Computed values

Within r²SCAN, Ru2Cu4Si (Ama2) is found to have a net magnetic moment μ of 0.00 Bohr magnetons per atom.
Within DD-RSH-CAM with spin-orbit coupling, LaMoN3 (C2/c) is found to have a calculated band gap of 3.37 eV.
ScSi3N5 (Pnma) was studied in r²SCAN, where its atomic volume equals 11.1 Å³/atom.
Within r²SCAN, ThCuSbSe (P2_1/c) is found to have a ΔH_f of -1.06 eV atom⁻¹.
The (010) surface of Tm2FeC4 (Ibam) was studied in r²SCAN, where its E_surf equals 1.04 J/m2.
Within r²SCAN+U, NaFeGa4O8 (Pm) is found to have a ρ of 5.41 g cm⁻³ and a decomposition energy (negative if stable) of 16 meV atom⁻¹.
Within r²SCAN, L12 LaSn3 (Pm-3m) is found to have a shear modulus G of 24 GPa and an elastic modulus of 64 GPa. In the lab, it shows a Young's modulus of 64 GPa (nanoindentation).
SrLa5Ni2N6 (P4/mmm) was studied in r²SCAN, where its ρ equals 6.57 g cm⁻³, its decomposition energy (negative if stable) equals 5 meV atom⁻¹, its crystal binding energy relative to isolated atoms equals 5.49 eV atom⁻¹ and its total DOS at the Fermi energy equals 0.20 per eV per atom.
Within r²SCAN+rVV10, Mg3TiO5 (R-3m) is found to have an atomic volume of 10.2 Å³/atom.
Within r²SCAN, Ta4CuC (C2/m) is found to have a ρ of 14.74 g cm⁻³, a decomposition energy (negative if stable) of 72 meV atom⁻¹, a crystal binding energy relative to isolated atoms of 7.50 eV atom⁻¹ and a total DOS at the Fermi energy of 0.56 per eV per atom.
Within r²SCAN+rVV10, CuBi3 (P-3) is found to have an atomic volume of 29.3 Å³/atom.
Within r²SCAN, MgTiNb2 (P-3m1) (remark: the magnetic order is undecided) is found to have a maximum local magnetic moment of 1.16 μB, a volume magnetization μ_0M of 0.00 T and a magnitude of the spin polarization at the Fermi level of 0.00 %.
Within r²SCAN, LiP (P21/c) is found to have an atomic volume of 15.7 Å³/atom. Experiment gives LiP (P21/c) a volume of 15.58 Å³/atom (diffraction).
Sn3N4 (Cmmm) was studied in r²SCAN+rVV10, where its atomic volume equals 13.2 Å³/atom.
A (1 1 0)-oriented surface of ClF5 (Cmc2_1) was studied in r²SCAN, where its VBM depth below vacuum equals 9.41 eV.
Within r²SCAN+rVV10, Fr5InTe4 (I222) is found to have a ρ of 5.09 g cm⁻³ and a decomposition energy (negative if stable) of 40 meV atom⁻¹.